{"compound": "MnCoAs₆P₂", "space_group": "P-31c", "method": "DFT-PBE", "magnetic moment per atom [Bohr magnetons per atom]": 0.11}
{"compound": "NaLa2FeO6", "space_group": "R-3", "system": "+2% biaxial strain in the (11-20) plane, other dimensions held", "method": "DFT-PBEsol", "magnetic moment per atom [Bohr magnetons per atom]": 0.30}
{"compound": "TiCo2Al", "space_group": "P4/mmm", "method": "MACE-MPA-0 (machine-learned potential)", "volume [A^3/atom]": 12.3}
{"compound": "Li2CuSb", "space_group": "F-43m", "method": "DFT-PBEsol", "remark": "without LO-TO splitting", "maximum zone-center phonon frequency (no LO-TO splitting) [1/cm]": 367}
{"compound": "Sn₂CSiO₈", "space_group": "Cmmm", "method": "SevenNet-0 (machine-learned potential)", "formation energy [eV per atom]": -1.32}
{"compound": "In₇Te₁₀", "space_group": "R32", "system": "+1.2% (11-20) biaxial strain", "method": "PET-MAD-S 1.6 (machine-learned potential)", "volume [A^3/atom]": 38.1, "observed": "unstrained In7Te10 (R32): volume 35.52 Å³/atom (diffraction)"}
{"compound": "FeMo2", "space_group": "P-3m1", "system": "P-3m1 order with 42% unlike pairs", "method": "MS2", "volume [A^3/atom]": 14.3}
{"compound": "AlTaO₄", "space_group": "Cmc2₁", "method": "DFT-PBE", "computed band-gap energy [eV]": 3.46}